Computed values

Compound, Space group, Case, lab value, Functional, Average volume per atom [Å3/atom]
niobium pentoxide (Nb₂O₅), Pmm2, "(001) biaxial strain, ε = +4.5%", unstrained Nb2O5 (C2/c): volume = 11.91 Å³/atom (diffraction), PET-MAD-S 1.6 (machine-learned potential), 13.2
Ga₂TeSe, P3̄m1, -, -, PBEsol+D3(BJ), 26.1
NaBiO₂, R3̄m, "(101̄0) biaxial strain, ε = +1.5%", unstrained NaBiO2 (C2/c): volume = 15.60 Å³/atom (diffraction), DFT (PBE), 15.9
V₂Al, P4₂/mnm, "(001) biaxial strain, ε = -3.6%", -, r2SCAN meta-GGA, 13.2
wurtzite zinc sulfide, P6₃mc, +1.5% uniaxial deformation along [11̄00], unstrained ZnS (P63mc): volume = 19.81 Å³/atom (diffraction), DFT-LDA, 18.7
carobbiite (potassium fluoride), -, -, volume = 19.11 Å³/atom (diffraction), SevenNet-0 (machine-learned potential), 19.9
hcp titanium, -, -, volume = 17.64 Å³/atom (diffraction), PET-OMat-S (machine-learned potential), 17.3
GeC3O8, C2, +1.5% biaxial strain in the (001) plane, -, DFT (PBEsol), 9.0